DFT results

Crystal; Symmetry; Case; Theory; Remark; Volume [Å³ per atom]; measured
HfZr3S8; Cmmm; -; GGA-PBEsol; -; 19; -
YNbO4; P2/c; -2% biaxial strain in the (010) plane; RPBE; -; 13; unstrained YNbO4 (C2/c): volume 12.22 Å³/atom (diffraction)
InGa2P2As; Imm2; +2.4% uniaxial strain along [100]; MACE-MPA-0 (machine-learned potential); -; 24; -
full-Heusler AlMn2V; -; -; PW91; doubtful; 12; -
In2AlP3; P3m1; -; GGA-PBE; -; 25; -
tetragonal Pd2BaCS; P4mm, no. 99; -; PET-MAD-S 1.6 (machine-learned potential); -; 19; -
monoclinic VTaO5; P2_1/m, no. 11; -; GGA-PBE; -; 13; VTaO5 (Pnma): volume 16.19 Å³/atom (diffraction)
cubic perovskite CaCsF3; -; -; PET-OMat-S (machine-learned potential); -; 19; -
SnGe2S3; P-3m1; -; SevenNet-l3i5 (machine-learned potential); -; 22; -
tetragonal Ni2Co3Fe2; I4mm, no. 107; uniaxial [110] strain of +2.4%; MEAM (force field); -; 11; -
hexagonal Ga2Y; P6/mmm, no. 191; -; GGA-PBEsol; -; 20; volume 21.10 Å³/atom (diffraction)
monoclinic ordered Hf0.5Ti0.5NbN2; P2/m, no. 10; -; PET-OMat-S (machine-learned potential); -; 11; -
orthorhombic ordered Hf0.6Zr0.4N; Immm, no. 71; uniaxial [010] strain of -1.5%; GGA-PBEsol; -; 11; -
η2-AlCu; C2/m; +1% biaxial strain in the (001) plane; PET-OMAD-S (machine-learned potential); -; 14; unstrained AlCu (C2/m): volume 14.03 Å³/atom (diffraction)
rhombohedral WSTe; R3m, no. 160; -; rev-vdW-DF2; -; 22; -
Hf2VS6; C2/m; +2.4% biaxial strain in the (010) plane; PBE+D3(BJ); -; 21; -